crystal	symmetry	theory	remark	result	measured
tetragonal YCu4AlGa	I-4m2, #119	r2SCAN	-	mass density 7.113 g/cm3; mean NN distance 2.503 Å; avg. distance from Al to its 10 NNs 2.618 Å; avg. distance from Ga to its 10 NNs 2.618 Å	-
In4TiVF2Cl8	I4/mmm	PBEsol	-	mass density 3.606 g/cm3; mean NN distance 2.476 Å; cell length a 10.21 Å; cell parameter along the c axis 7.776 Å; avg. distance from Ti to its 2 NNs 1.907 Å; avg. distance from V to its 2 NNs 1.981 Å	-
tetragonal Ce2PtRh5B2	I4/mmm, #139	PBEsol	-	mass density 11.29 g/cm3; mean NN distance 2.269 Å; cell length a 5.955 Å; cell parameter along the c axis 8.386 Å; avg. distance from Rh to its 2 NNs 2.098 Å; avg. distance from Pt to its 2 NNs 2.125 Å	-
Ba3RaTe4	Pm-3m	HSE06	-	mass density 5.335 g/cm3; mean NN distance 3.549 Å; cell length a 7.097 Å; avg. distance from Ra to its 6 NNs 3.549 Å; avg. distance from Ba to its 6 NNs 3.549 Å	-
orthorhombic CrMo2Co5	Cmmm, #65	r2SCAN	doubtful	mass density 9.363 g/cm3; mean NN distance 2.539 Å; cell length a 7.178 Å; lattice parameter b 7.197 Å; cell parameter along the c axis 3.698 Å; avg. distance from Cr to its 12 NNs 2.564 Å	-
orthorhombic SrInGaS4	I222, #23	HSE06	-	mass density 3.767 g/cm3; mean NN distance 2.439 Å; avg. distance from In to its 4 NNs 2.467 Å; avg. distance from Ga to its 4 NNs 2.296 Å	-
pyrochlore Lu2Zr2O7	Fd-3m, #227	r2SCAN	-	mass density 7.583 g/cm3; mean NN distance 2.126 Å; cell length a 10.41 Å; avg. distance from Zr to its 6 NNs 2.078 Å	-
triclinic Zr3TaSi4C8	P1, #1	r2SCAN	-	mass density 5.464 g/cm3; mean NN distance 1.953 Å; cell length a 5.989 Å; lattice parameter b 6.024 Å; cell parameter along the c axis 6.637 Å; avg. distance from Ta to its 5 NNs 2.203 Å	-
orthorhombic Ta3Cr2Mn	Cmmm, #65	r2SCAN	-	mass density 13.43 g/cm3; mean NN distance 2.652 Å; cell length a 4.343 Å; lattice parameter b 13.03 Å; cell parameter along the c axis 3.067 Å; avg. distance from Cr to its 8 NNs 2.661 Å	-
cubic CoMgIn3	Pm-3m, #221	r2SCAN	-	mass density 5.992 g/cm3; mean NN distance 2.660 Å; cell length a 4.912 Å; avg. distance from In to its 2 NNs 2.456 Å; avg. distance from Mg to its 2 NNs 3.473 Å	-
triclinic Cu8Zn2GaGe	P-1, #2	PBEsol	-	mass density 8.747 g/cm3; mean NN distance 2.546 Å; cell length a 4.508 Å; lattice parameter b 5.449 Å; cell parameter along the c axis 6.657 Å; avg. distance from Ga to its 12 NNs 2.606 Å	-
tetragonal Zr8Ga2BC	P422, #89	r2SCAN	-	mass density 6.827 g/cm3; mean NN distance 2.604 Å; cell length a 6.331 Å; cell parameter along the c axis 5.414 Å; avg. distance from B to its 10 NNs 2.618 Å; avg. distance from C to its 10 NNs 2.607 Å	-
orthorhombic Co2NiPd2Si10	Immm, #71	r2SCAN	-	mass density 5.371 g/cm3; mean NN distance 2.324 Å; cell length a 3.835 Å; lattice parameter b 5.640 Å; cell parameter along the c axis 19.16 Å; avg. distance from Ni to its 8 NNs 2.339 Å	-
tetragonal Na2CuCl3	I4/mmm, #139	PBEsol	-	mass density 3.056 g/cm3; mean NN distance 2.502 Å; avg. distance from Cu to its 6 NNs 2.628 Å	-
orthorhombic Gd2Co2Pb5Si	Amm2, #38	PBEsol	-	mass density 10.67 g/cm3; mean NN distance 2.572 Å; cell length a 6.680 Å; lattice parameter b 6.649 Å; cell parameter along the c axis 10.49 Å; mean shortest distance from Si to any other atom 2.130 Å	-
Sc4Ga2AlBN8	P1	r2SCAN	-	mass density 4.443 g/cm3; mean NN distance 1.864 Å; cell length a 5.548 Å; lattice parameter b 5.993 Å; cell parameter along the c axis 6.149 Å; avg. distance from Al to its 6 NNs 2.222 Å	-
monoclinic K4InBrCl4	Cm, #8	HSE06	-	mass density 2.456 g/cm3; mean NN distance 3.166 Å; cell length a 14.39 Å; lattice parameter b 6.438 Å; cell parameter along the c axis 10.17 Å; conventional-cell β 135.0 degrees	-
orthorhombic NbWNi2Ge2	Pmn2_1, #31	r2SCAN	-	mass density 10.86 g/cm3; mean NN distance 2.437 Å; cell length a 3.648 Å; lattice parameter b 6.266 Å; cell parameter along the c axis 7.216 Å; avg. distance from Nb to its 16 NNs 2.931 Å	-
monoclinic aluminium monotelluride	C2/m, #12	r2SCAN+D3(BJ)	-	mass density 4.096 g/cm3; mean NN distance 2.609 Å; avg. distance from Al to its 4 NNs 2.641 Å	-
monoclinic W3Si5Ge	C2, #5	r2SCAN	-	mass density 10.35 g/cm3; mean NN distance 2.563 Å; cell length a 4.622 Å; lattice parameter b 7.990 Å; cell parameter along the c axis 6.644 Å; conventional-cell β 90.30 degrees	-
triclinic Al5Ga3N4P4	P1, #1	HSE06	-	mass density 3.625 g/cm3; mean NN distance 2.030 Å; cell length a 6.027 Å; lattice parameter b 6.961 Å; cell parameter along the c axis 7.002 Å; mean shortest distance from Ga to any other atom 1.996 Å	-
triclinic Ta3NbIr8	P1, #1	r2SCAN	-	mass density 19.55 g/cm3; mean NN distance 2.720 Å; cell length a 4.812 Å; lattice parameter b 6.352 Å; cell parameter along the c axis 6.799 Å; avg. distance from Ta to its 12 NNs 2.810 Å	-
orthorhombic Sc3GaAl2P6	C222, #21	HSE06	-	mass density 3.011 g/cm3; mean NN distance 2.392 Å; cell length a 6.356 Å; lattice parameter b 12.36 Å; cell parameter along the c axis 6.238 Å; avg. distance from Ga to its 4 NNs 2.351 Å	-
CsK3Li2Sb2	Pm	HSE06	-	mass density 2.786 g/cm3; mean NN distance 3.163 Å; cell length a 6.681 Å; lattice parameter b 6.350 Å; cell parameter along the c axis 7.315 Å; conventional-cell β 102.8 degrees	-
rhombohedral K3Ag3As2	R-3m, #166	HSE06	-	mass density 4.301 g/cm3; mean NN distance 2.904 Å; cell length a 6.065 Å; cell parameter along the c axis 21.48 Å; avg. distance from Ag to its 2 NNs 2.553 Å	a = 5.99, c = 21.35 Å (diffraction)
cubic Zn6GeO8	Fm-3m, #225	PBEsol	-	mass density 6.390 g/cm3; mean NN distance 2.029 Å; avg. distance from Zn to its 6 NNs 2.134 Å	-
Sr4Ag3AuBi4	P-43m	r2SCAN	-	mass density 7.742 g/cm3; mean NN distance 3.080 Å; cell length a 7.154 Å; avg. distance from Au to its 8 NNs 3.088 Å; avg. distance from Ag to its 8 NNs 3.101 Å	-
monoclinic SnNi2Se2S	C2/m, #12	PBEsol	-	mass density 6.669 g/cm3; mean NN distance 2.350 Å; cell length a 11.86 Å; lattice parameter b 7.068 Å; cell parameter along the c axis 5.066 Å; conventional-cell β 91.10 degrees	-
monoclinic ZnHgV2O7	C2, #5	r2SCAN	-	mass density 5.461 g/cm3; mean NN distance 1.784 Å; avg. distance from Zn to its 6 NNs 2.095 Å; avg. distance from Hg to its 6 NNs 2.457 Å	-
monoclinic HfSn3S4Se2Te2	Cm, #8	r2SCAN+D3(BJ)	-	mass density 5.650 g/cm3; mean NN distance 2.624 Å; cell length a 12.63 Å; lattice parameter b 7.560 Å; cell parameter along the c axis 9.105 Å; conventional-cell β 133.3 degrees	-
orthorhombic Hf2Zr3Al	Amm2, #38	r2SCAN	-	mass density 8.399 g/cm3; mean NN distance 3.051 Å; cell length a 5.019 Å; lattice parameter b 9.432 Å; cell parameter along the c axis 5.493 Å; avg. distance from Hf to its 12 NNs 3.127 Å	-
monoclinic Ti2Nb4Ni9	Cm, #8	r2SCAN	-	mass density 8.401 g/cm3; mean NN distance 2.508 Å; cell length a 8.439 Å; lattice parameter b 11.04 Å; cell parameter along the c axis 5.963 Å; conventional-cell β 134.9 degrees	-